DFT results

With PBEsol, we obtain for BaAl2ZrO6 in P21/m, #11 a hole effective mass m_h* harmonically averaged over directions of 1.441 m0.

Calculations on BaBi2 in P6/mmm, #191 with PBE yield a formation energy of -0.6 eV/atom.

Calculations on ordered GeS0.125Se0.875 in Pm, #6 ((001) in-plane biaxial strain of +3%, no out-of-plane cell relaxation) with HSE06@PBE yield a theoretical minimum direct band gap of 1.525 eV.

With PBEsol, we obtain for CsAu3S2 in P-3m1 a hole effective mass m_h* harmonically averaged over directions of 0.427 m0, a Hill shear modulus of 5.56 GPa, a Young's modulus (Voigt–Reuss–Hill average) of 14.44 GPa, a second-order elastic constant C11 of 24.97 GPa and a second-order elastic constant C12 of 11.84 GPa.

With PBEsol, we obtain for brannerite-type zinc metavanadate a theoretical minimum direct band gap of 2.223 eV. Measurements on it find a smallest direct gap of 2.6 eV (powder, diffuse reflectance).

With MACE-MPA-0 (machine-learned potential), we obtain for PbSnS2 in R-3m a volume of 26 Å³/atom.

Calculations on MnCoPt3Ni3 in P-4m2, #115 with PET-OMat-S (machine-learned potential) yield a formation energy of -0.2 eV/atom.

With PET-OMAD-S (machine-learned potential), we obtain for Pt6BiSb in I4mm, #107 (remark: without LO-TO splitting) a highest-frequency Γ mode without LO–TO splitting of 163 cm-1.

Calculations on titanium dioxide-II with PBEsol yield a ρ of 4.338 g cm⁻³, a mean nearest-neighbour distance of 1.874 Å, a cell length a of 4.546 Å, a length of lattice vector b of 5.501 Å, a unit cell dimension c of 4.891 Å and a mean distance d_avg of the 7 nearest atoms from the Ti site of 2.132 Å. In experiments on it, the density is 4.33 g/cm³ (columbite TiO2-II) and a = 4.531, b = 5.501, c = 4.906 Å (powder, on the paper's own axes).

With PBE+D3(BJ), we obtain for CdBiO2Cl in P21/m, #11 (under uniaxial strain of +0.5% in the [001] direction) a volume of 19 Å³/atom. Experiment gives unstrained CdBiO2Cl (P21/m) a volume of 18.65 Å³/atom (293 K, diffraction).

With MACE-MPA-0 (machine-learned potential), we obtain for Li2PbSi in P63/mmc, #194 (remark: without LO-TO splitting) a highest-frequency Γ mode without LO–TO splitting of 331 cm-1.

Calculations on strontium zinc oxide in Pnma, #62 with PBEsol (remark: doubtful: this method may have relaxed the cell to another structure than the given one) yield a formation energy of -2.4 eV/atom.

With PBE, we obtain for PZT 50/50 in R3m, #160 (under biaxial strain of +1% in the (0001) plane) a volume of 14 Å³/atom.

With GFN1-xTB (tight binding), we obtain for ordered W0.25Mo0.75Se2 in Imm2, #44 a theoretical minimum direct band gap of 1.236 eV.

Calculations on CdTe5 in Pmna, #53 with LDA yield a mean density of states in a window of roughly ±0.4 eV centred on E_F of 0.460 states/eV per atom.

With r2SCAN+D3(BJ), we obtain for BST50 in P4/mmm, #123 (under uniaxial strain of -0.5% in the [001] direction) a strain energy per atom of 0.279 meV per atom and a uniaxial tensile stress (negative in compression) of -1.467 GPa.